First-principles data

Crystal & Space group & System & Theory & Remark & Highest phonon wavenumber at q = 0 (without LO–TO splitting) [cm^-1] & measured \\
\hline
wurtzite SiGe & - & uniaxial ε_[11$\bar{2}$0] = +2.4%, ε$_{⊥}$ = 0 & PET-OMAD-S (machine-learned potential) & without LO-TO splitting & 390 & Si0.5Ge0.5 (diamond-type random alloy, Fd-3m): highest zone-centre phonon 490 cm⁻¹ (film, 300 K, Raman scattering) \\
trigonal MnRu$_{2}$Co & P3m1, no. 156 & - & PET-OMat-S (machine-learned potential) & without LO-TO splitting & 281 & - \\
GaAl2B2As5 & Imm2 & - & LDA & without LO-TO splitting & 618 & - \\
Ba2HfZrO6 & P4/mmm & at 1.5 GPa & PBEsol & without LO-TO splitting & 745 & - \\